Calculated properties

1. rhombohedral RaMg$_2$Sb$_2$O$_8$ (R$\bar{3}$, No. 148): r2SCAN electronic permittivity by r2SCAN 3.28
2. Ruddlesden–Popper Sr$_3$Ti$_2$O$_7$: r2SCAN electronic permittivity by r2SCAN 4.90; vs experiment: electronic permittivity = 4.7 (powder, infrared reflectivity fit)
3. Cd2SnSe4 (I-4): r2SCAN electronic permittivity by r2SCAN 7.04
4. tetragonal PbAl$_2$S$_4$ (I422, No. 97): r2SCAN electronic permittivity by r2SCAN 6.18
5. Y2MoO6 (P2/c): r2SCAN electronic permittivity by r2SCAN 4.81
6. YGaO3 (R-3): r2SCAN electronic permittivity by r2SCAN 4.04
7. tetragonal BaCdAsH (P4/nmm, No. 129): r2SCAN electronic permittivity by r2SCAN 8.46
8. orthorhombic dicesium pentasulfide (P2$_1$2$_1$2$_1$, No. 19): r2SCAN electronic permittivity by r2SCAN 3.79
9. orthorhombic In$_5$As$_3$S$_3$ (Pmm2, No. 25): r2SCAN electronic permittivity by r2SCAN 8.14
10. Y3AlO6 (Cmc21): r2SCAN electronic permittivity by r2SCAN 3.68
11. CdGe2O5 (P-1): r2SCAN electronic permittivity by r2SCAN 3.88
12. Rb2PtS2 (Immm): r2SCAN electronic permittivity by r2SCAN 4.97